Calculated properties

formula & space group & case & theory & remark & result & measured \\
\hline
Mo₄Se₅Te₃ & P3m1 & biaxially strained by +2.4% in the (0001) plane & PBE+D3(BJ) & - & computed smallest direct gap 0.669 eV & - \\
Ti3Ru2Al3 & Pmm2 & +1.6% uniaxial strain along [100], other dimensions held & r²SCAN & - & near-Fermi-level density of states (DOS, window half-width ≈ 0.2 eV) 0.597 states/eV per atom; spin polarisation near the Fermi level 1.46 %; highest spin moment of any atom 0.856 μB & - \\
Ir₂NiCoAl₄ & Cmmm & - & SevenNet-0 (machine-learned potential) & - & V/N 12.8 A^3/atom & - \\
TaO2F & P4/mmm & +1.5% uniaxial strain along [110], other dimensions held & PBE & - & computed smallest direct gap 2.149 eV & unstrained TaO2F (Pm-3m): optical gap = 4.1 eV (powder, diffuse reflectance) \\
ZrMoIr₂Si₂ & Pmc2₁ & - & CHGNet 0.3.0 (machine-learned potential) & - & V/N 15.3 A^3/atom & - \\
FeMn₂CSn & P4/mmm & at 4 GPa & PBE & - & near-Fermi-level density of states (DOS, window half-width ≈ 0.2 eV) 0.902 states/eV per atom; spin polarisation near the Fermi level -20.91 %; highest spin moment of any atom 1.261 μB & - \\
Sn₂GeSeTe₂ & P3m1 & - & PBE & - & computed smallest direct gap 0.383 eV & - \\
Zn₃S₂Se & I4̄m2 & biaxially strained by -1% in the (001) plane & LDA & - & CBM effective mass 0.14 m₀ & - \\
SrAl₂ZrO₆ & Imm2 & - & rigid-ion Morse (force field) & without LO-TO splitting & highest phonon wavenumber at q = 0 (without LO–TO splitting) 884 cm^-1 & - \\
Mo & Im-3m & - & TPSS & - & V/N 15.7 A^3/atom & volume = 15.57 Å³/atom (diffraction) \\
Ga2AlInSb4 & Pmm2 & +1.5% uniaxial strain along [010] & PBE & doubtful & energy difference ΔE with respect to the unstrained lattice 1.369 meV per atom & - \\
Ta2NbCrN4 & P3m1 & +3.6% biaxial strain in the (0001) plane & PET-MAD-S 1.6 (machine-learned potential) & - & V/N 12.0 A^3/atom & - \\